First-principles data

BaPd3Ge (space group Imma), Si substituting for Ge, 1 in 6 / DFT-r2SCAN / lattice parameter a: 5.787 Å / b-axis lattice constant: 9.382 Å / c: 7.977 Å / ⟨d⟩ from the doped site to its 6 NNs: 2.432 Å / ΔV_atom/V_atom: -0.616 %
D0a Cu₃Al / DFT-r2SCAN / lattice parameter a: 4.190 Å / b-axis lattice constant: 5.105 Å / c: 4.504 Å
monoclinic V6C5 (space group C2/m) / DFT-r2SCAN / lattice parameter a: 5.090 Å / b-axis lattice constant: 8.781 Å / c: 5.067 Å / calculated density: 5.695 g/cc / ⟨dNN⟩: 1.959 Å / β angle of the conventional unit cell: 109.7 degrees
MoAs₂ (space group C2/m), substitutional Si on the Mo site, 1/12 substitution / DFT-r2SCAN / lattice parameter a: 9.093 Å / b-axis lattice constant: 3.492 Å / c: 7.565 Å / ⟨d⟩ from the doped site to its 11 NNs: 2.907 Å / ΔV_atom/V_atom: 1.737 %
CaZrSi2O7 (space group C2), Ge substituting for Si, 1 in 6 / DFT-HSE06 / lattice parameter a: 6.880 Å / b-axis lattice constant: 8.726 Å / c: 4.713 Å / ⟨d⟩ from the doped site to its 4 NNs: 1.741 Å / ΔV_atom/V_atom: 1.369 %
In₄N₂AsSb (space group Pmm2) / DFT-r2SCAN / lattice parameter a: 3.906 Å / b-axis lattice constant: 8.032 Å / c: 5.754 Å
KScS2 (space group R-3m), Cl substituting for S, 1 in 14 / DFT-r2SCAN / lattice parameter a: 3.828 Å / c: 21.74 Å / ⟨d⟩ from the doped site to its 3 NNs: 2.811 Å / ΔV_atom/V_atom: 0.007 %
InAl₂AsSb₂ (space group Imm2) / DFT-r2SCAN / lattice parameter a: 4.352 Å / b-axis lattice constant: 12.97 Å / c: 6.147 Å
Cu₂TeSe₃ (space group Cc) / DFT-r2SCAN / lattice parameter a: 6.773 Å / b-axis lattice constant: 11.56 Å / c: 7.582 Å / calculated density: 5.832 g/cc / ⟨dNN⟩: 2.425 Å / β angle of the conventional unit cell: 109.4 degrees
pavonite (AgBi₃S₅) / DFT-r2SCAN / lattice parameter a: 13.58 Å / b-axis lattice constant: 4.036 Å / c: 16.56 Å; vs experimental value: a = 13.305, b = 4.042, c = 16.417 Å (X-ray diffraction, on the paper's own axes)
MgGa₂SnN₄ (space group I4̄2m), substitutional Pb on the Sn site, 1/4 substitution / DFT-r2SCAN / lattice parameter a: 4.657 Å / c: 9.391 Å / ⟨d⟩ from the doped site to its 4 NNs: 2.164 Å / ΔV_atom/V_atom: 1.016 %
Hf₂ZrNi₄Sb₄ (space group I4̄2m) / DFT-r2SCAN / lattice parameter a: 6.053 Å / c: 11.94 Å